Simulation summary

tetragonal CeNi2Si2 [I4/mmm], (112) face
functional: r2SCAN
surface energy: 1.65 J m⁻²

tetragonal FeAg [P4/mmm]
functional: r2SCAN
D_calc: 9.10 g/cc
energy relative to the most stable decomposition products: 394 meV/atom
cohesive energy: 3.37 eV per atom
D(EF): 0.54 per eV per atom

orthorhombic AgInTeSe [I212121]
functional: r2SCAN
formation enthalpy: -0.45 eV per atom

rhombohedral Sc6VO12 [R-3], (21-31) face
functional: r2SCAN
ionization potential (IP): 6.47 eV

trigonal Ti9O2N4 [P-3c1], (11-20) face
functional: r2SCAN
workfunction: 3.48 eV

monoclinic Cu2SiS3
functional: HSE06
theoretical direct band gap: 2.53 eV
expt.: band gap 2.56 eV (powder)

triclinic InI2Br [P1], (100) face
functional: r2SCAN+rVV10
surface energy: 0.20 J m⁻²

pyrochlore-type PbTcO3, compare: mixture
functional: PBEsol
volume V from the PBE functional revised for solids (PBEsol): 13.59 Å³/atom
E_form at the PBEsol level: -1.323 eV per atom
highest PBEsol on-site magnetic moment: 0.00 Bohr magnetons

rhombohedral Y4AsTe3 [R-3m]
functional: r2SCAN+rVV10
shear modulus: 38 GPa
elastic modulus: 96 GPa

monoclinic CaGeI4 [C2/m]
functional: G0W0 from r2SCAN (with r2SCAN's spin-orbit coupling added)
theoretical smallest direct gap from G0W0 with spin-orbit coupling: 3.56 eV
theoretical G₀W₀+SOC gap difference Eg(direct) − Eg(fundamental): 0.11 eV

trigonal CuScSe2 [P3m1], neutral Se vacancy
functional: r2SCAN
vacancy-induced change in total magnetic moment: 0.00 Bohr magnetons

jacutingaite (HgPt2Se3)
functional: r2SCAN+rVV10
degree of elongation of the equilibrium particle shape: 1
ECS flatness: 2.26
Wulff area ratio A_{hkl}/A_total for the dominant form: 40 %
⟨γ⟩_Wulff: 0.798 J m⁻²
formation energy of a 5 nm nanoparticle: -0.275 eV per atom
sphericity of the Wulff shape: 0.85

tetragonal LuMn2Ge2 [I4/mmm]
functional: r2SCAN
formation enthalpy: -0.50 eV per atom

rhombohedral LaCdPO [R-3m]
functional: HSE06
formation enthalpy: -1.90 eV per atom

cubic Ba2NiUO6 [Fm-3m]
functional: r2SCAN+U
formation enthalpy: -3.03 eV per atom

Li8CrO6 [P63cm]
functional: r2SCANh
theoretical direct band gap: 3.50 eV
D_calc: 2.45 g/cc
energy relative to the most stable decomposition products: 6 meV/atom